DFT results

Calculations on Sb incorporated on the Ge sublattice in Ni2Ge (P6_3/mmc, #194) (1 in 12) with r2SCAN yield a lattice parameter along the a axis of 4.003 Å, a lattice parameter c of 5.058 Å, a doped-site bond distance d_avg, averaged over the 11 nearest neighbours of 2.578 Å and a ΔV_atom/V_atom of 1.643 %.

Calculations on Mg incorporated on the S sublattice (site 1 of 3) in Cu2C3S3 (P-1, #2) (1 in 12) with r2SCAN yield a lattice parameter along the a axis of 3.881 Å, a lattice parameter b of 8.230 Å, a lattice parameter c of 8.379 Å, an average distance from the impurity site to its closest neighbour of 2.142 Å and a ΔV_atom/V_atom of 0.717 %.

With r2SCAN, we obtain for N incorporated on the S sublattice in Pb2SnSTe2 (P-3m1, #164) (1 in 4) a lattice parameter along the a axis of 4.392 Å, a lattice parameter c of 11.03 Å, a doped-site bond distance d_avg, averaged over the 6 nearest neighbours of 2.822 Å and a ΔV_atom/V_atom of -1.488 %.

Calculations on Au5Zn4Al (P4/mmm, #123) with r2SCAN (remark: doubtful: the k-mesh, or the interpolation on it, may be too coarse) yield a lattice parameter along the a axis of 3.172 Å and a lattice parameter c of 15.59 Å.

Calculations on NiAu8 (I4/mmm, #139) with PBEsol yield a lattice parameter along the a axis of 8.570 Å, a lattice parameter c of 3.993 Å, a D_calc of 18.51 g cm⁻³, an average distance from each atom to its closest neighbor of 2.794 Å and a shortest interatomic distance of 2.772 Å.

Calculations on Sc incorporated on the Ta sublattice in TaRhCo4 (F-43m, #216) (1 in 4) with r2SCAN yield a lattice parameter along the a axis of 6.678 Å, a doped-site bond distance d_avg, averaged over the 16 nearest neighbours of 2.829 Å and a ΔV_atom/V_atom of 0.865 %.

With r2SCAN, we obtain for Bi incorporated on the Sb sublattice in Y2Pt9Sb (P4/mmm, #123) (1 in 4) a lattice parameter along the a axis of 4.087 Å, a lattice parameter c of 12.26 Å, a doped-site bond distance d_avg, averaged over the 12 nearest neighbours of 2.911 Å and a ΔV_atom/V_atom of 0.508 %.

Calculations on Sb substituting for Sn (site 1 of 2) in Si2GeSn (R3m) (1 in 8) with r2SCAN yield a lattice parameter along the a axis of 4.095 Å, a lattice parameter c of 40.09 Å, a doped-site bond distance d_avg, averaged over the 4 nearest neighbours of 2.597 Å and a ΔV_atom/V_atom of -0.032 %.

Calculations on Nb incorporated on the Zr sublattice in ZrWO4 (I4_1/amd, #141) (1 in 4) with r2SCAN yield a lattice parameter along the a axis of 4.961 Å, a lattice parameter c of 10.06 Å, a doped-site bond distance d_avg, averaged over the 8 nearest neighbours of 2.163 Å and a ΔV_atom/V_atom of -0.853 %.

With PBEsol, we obtain for Te incorporated on the Br sublattice (3-fold site) in KBr2Cl (Cm, #8) (1 in 16) a lattice parameter along the a axis of 10.16 Å, a lattice parameter b of 4.661 Å, a lattice parameter c of 6.344 Å, an average distance from the impurity site to its closest neighbour of 2.540 Å and a ΔV_atom/V_atom of 1.239 %.

With r2SCAN, we obtain for Bi incorporated on the Mg sublattice in chalcopyrite MgSiP2 (I-42d, #122) (1 in 16) a lattice parameter along the a axis of 5.778 Å, a lattice parameter c of 10.08 Å, a doped-site bond distance d_avg, averaged over the 4 nearest neighbours of 2.771 Å and a ΔV_atom/V_atom of 0.788 %.

With r2SCAN, we obtain for In incorporated on the Sn sublattice in Sn2Si5Ge7 (I-4m2, #119) (1 in 4) a lattice parameter along the a axis of 3.997 Å, a lattice parameter c of 40.70 Å, a doped-site bond distance d_avg, averaged over the 4 nearest neighbours of 2.611 Å and a ΔV_atom/V_atom of -0.087 %.

With r2SCAN, we obtain for Ni3Cu2Ga (Cmmm, #65) a lattice parameter along the a axis of 3.675 Å, a lattice parameter b of 10.90 Å, a lattice parameter c of 3.345 Å, a D_calc of 9.241 g cm⁻³, an average distance from each atom to its closest neighbor of 2.460 Å and a shortest interatomic distance of 2.452 Å.

Calculations on HfZrN2 (Pmmn) with r2SCAN yield a lattice parameter along the a axis of 3.166 Å, a lattice parameter b of 5.454 Å and a lattice parameter c of 5.485 Å.

Calculations on Ba2Si (Pnma, #62) with r2SCAN yield a lattice parameter along the a axis of 8.465 Å, a lattice parameter b of 5.410 Å and a lattice parameter c of 10.12 Å. As measured, Ba2Si (Pnma) has a = 8.43, b = 5.4, c = 9.88 Å (diffraction, on the paper's own axes).

With r2SCAN, we obtain for Se substituting for Ga in zinc-blende GaP (F-43m) (6.25% Se) a lattice parameter along the a axis of 5.484 Å, a doped-site bond distance d_avg, averaged over the 4 nearest neighbours of 2.603 Å and a ΔV_atom/V_atom of 1.831 %.

With r2SCAN, we obtain for TaCo2Al5 (I4/mmm, #139) a lattice parameter along the a axis of 3.893 Å and a lattice parameter c of 14.24 Å.

With HSE06, we obtain for Y substituting for Sc in Sc6TeO12 (R-3) (1 in 12) a lattice parameter along the a axis of 9.284 Å, a lattice parameter c of 8.777 Å, a doped-site bond distance d_avg, averaged over the 6 nearest neighbours of 2.244 Å and a ΔV_atom/V_atom of 1.666 %.

With r2SCAN, we obtain for ZrTiZn4 (F-43m, #216) a lattice parameter along the a axis of 7.222 Å.

Calculations on Pd substituting for Ni (site 1 of 3) in Fe4PtNi3 (P4/mmm) (1 in 12) with r2SCAN yield a lattice parameter along the a axis of 3.642 Å, a lattice parameter c of 7.269 Å, a doped-site bond distance d_avg, averaged over the 12 nearest neighbours of 2.591 Å and a ΔV_atom/V_atom of 1.396 %.

Calculations on Cr incorporated on the vanadium sublattice in MgV2O4 (I4_1/amd, #141) (1 in 8) with r2SCAN yield a lattice parameter along the a axis of 5.896 Å, a lattice parameter c of 8.492 Å and a doped-site bond distance d_avg, averaged over the 6 nearest neighbours of 1.999 Å.

With r²SCAN+D3(BJ), we obtain for Cd incorporated on the Si sublattice in SiS2 (P2_1/c, #14) (1 in 12) a lattice parameter along the a axis of 6.769 Å, a lattice parameter b of 7.475 Å, a lattice parameter c of 6.021 Å, a doped-site bond distance d_avg, averaged over the 4 nearest neighbours of 2.673 Å and a ΔV_atom/V_atom of 4.731 %.

With r2SCAN, we obtain for Sb incorporated on the Ge sublattice (next to 2 Ge and 2 Si) in Ge2Si (Cm, #8) (1 in 24) a lattice parameter along the a axis of 6.890 Å, a lattice parameter b of 11.84 Å, a lattice parameter c of 6.501 Å, a doped-site bond distance d_avg, averaged over the 4 nearest neighbours of 2.608 Å and a ΔV_atom/V_atom of 1.522 %.

With r²SCAN+D3(BJ), we obtain for Se incorporated on the Br sublattice in Sr2TeBr2 (P-3m1, #164) (1 in 12) a lattice parameter along the a axis of 4.855 Å, a lattice parameter c of 8.590 Å, a doped-site bond distance d_avg, averaged over the 3 nearest neighbours of 2.999 Å and a ΔV_atom/V_atom of -0.150 %.